First-principles data

formula, space group, case, method, remark, average volume per atom [Å3/atom], observed
CsCl-type cobalt monoaluminide, -, -, r2SCAN meta-GGA, -, 11.2, -
PaN, P63/mmc, -, r2SCAN meta-GGA, -, 15.3, -
ordered Zn₁.₅Cd₀.₅Sn₀.₅Si₀.₅O₄, #160, -, r²SCAN+D3(BJ)-ATM, -, 11.1, -
K2AgBr3, P-3m1, -, PET-MAD-S 1.6 (machine-learned potential), -, 31.3, -
WRe, #65, (100) plane strained biaxially by -2%, SevenNet-l3i5 (machine-learned potential), -, 15.5, -
AuAsSn₂O₆, #25, -, MACE-MPA-0 (machine-learned potential), -, 13.7, -
YDy₃Ni₄Sb₄, #215, at 12 gigapascals, MACE-MPA-0 (machine-learned potential), -, 19.5, -
LuLaRu₆Si₄, #191, at 3 gigapascals, DFT (PBE), -, 16.3, -
marcasite ruthenium diphosphide, -, +1% uniaxial deformation along [100], r2SCAN meta-GGA, -, 14.6, unstrained RuP2 (Pnnm): volume 14.42 Å³/atom (diffraction)
HfTiSiGe, Pmma, -, MACE-MPA-0 (machine-learned potential), doubtful, 16.9, -
Tl2Y2S3O, Pm, -, PET-MAD-S 1.6 (machine-learned potential), -, 24.7, -
lithium nitrate (LiNO₃), #160, -, SevenNet-l3i5+D3(BJ) (machine-learned potential), -, 11.5, -
boron nitride (BN), #187, relaxed from P6̄m2, rev-vdW-DF2, -, 8.8, BN (F-43m): volume 5.91 Å³/atom (diffraction)
Mg₄ZrSnSi₂N₈, #1, -, PET-OMat-S (machine-learned potential), -, 12.6, -
LaInSb, #109, -, SevenNet-l3i5 (machine-learned potential), -, 32.1, -
ZrCd₂, #139, (001) plane strained biaxially by -3%, PET-OMAD-S (machine-learned potential), -, 20.0, -